Simulation summary

| formula | space group | case | theory | remark | result | expt. |
|---|---|---|---|---|---|---|
| tetragonal YMn₂SiP | I4mm | - | TM | - | density of states within about 0.2 eV of the Fermi level 0.375 states/eV per atom; spin polarisation near the Fermi level 1.16 %; largest spin moment on one atom 1.939 μB | - |
| monoclinic Ba₂Sb₂O₅ | P2₁/c | - | MACE-MPA-0+D3(BJ) (machine-learned potential) | - | shear modulus (Hill average) 28.25 GPa; Young's modulus (Hill average) 73.72 GPa; Poisson's ratio (Hill average) 0.305; longitudinal speed of sound in a polycrystal 4.046 km/s; transverse speed of sound in a polycrystal 2.143 km/s; elastic Debye temperature 272.4 K | - |
| tetragonal Fe₃GaAl₂ | P4/mmm | - | PET-OMat-S (machine-learned potential) | - | volume 12 Å³ per atom | - |
| tetragonal sodium hexafluorotantalate | P4₂/mcm | - | HSE06 | - | calculated smallest direct gap 8.286 eV | - |
| cubic magnesium methanide | Fm3̄m | biaxially strained by +1.5% in the (110) plane | r2SCAN | without LO-TO splitting | top optical phonon 417 cm⁻¹ | - |
| Cd2GaPN4 | Pmn21 | - | HSE06 | - | calculated band gap 2.0 eV | - |
| trigonal Ga₃Al₃P₅As | P3m1 | - | rSCAN | doubtful: it includes the strain energy of another functional's geometry | energy of formation -0.6 eV per atom | - |
| tetragonal Ag₄O₃ | I4₁/amd | - | BEEF-vdW | - | volume 17 Å³ per atom | - |
| orthorhombic PtRh₂ | Cmcm | - | PBEsol | - | bulk modulus 290 GPa | Rh0.66Pt0.33 (fcc solid solution, Fm-3m): bulk modulus 259 GPa (300 K, synchrotron XRD in diamond anvil cell) |
| NaLiTeO4 | I-4 | - | PET-OMAD-S (machine-learned potential) | - | volume 17 Å³ per atom | - |
| orthorhombic indium monochloride | Cmcm | - | DD-RSH-CAM | - | calculated band gap 2.0 eV | - |
| tetragonal Ag₂GeMoN₄ | I4̄ | - | r2SCAN | - | hole mass (harmonic mean over directions) 1.139 m_e | - |
| tetragonal Ag₂MgSiO₄ | I4̄2m | - | r²SCAN+rVV10 | - | hole mass (harmonic mean over directions) 2.588 m_e | - |
| corundum divanadium trioxide | R3̄c | biaxially strained by -2% in the (101̄0) plane | PBEsol | - | calculated band gap 0.0 eV | unstrained V2O3 (phase not stated): band gap 0.66 eV (70 K) |
| tetragonal Sr₂Zn | I4/mcm | - | HISS | - | calculated band gap 0.0 eV | - |
| rhombohedral Y₂InAlS₆ | R3 | - | optB88-vdW | - | volume 23 Å³ per atom | - |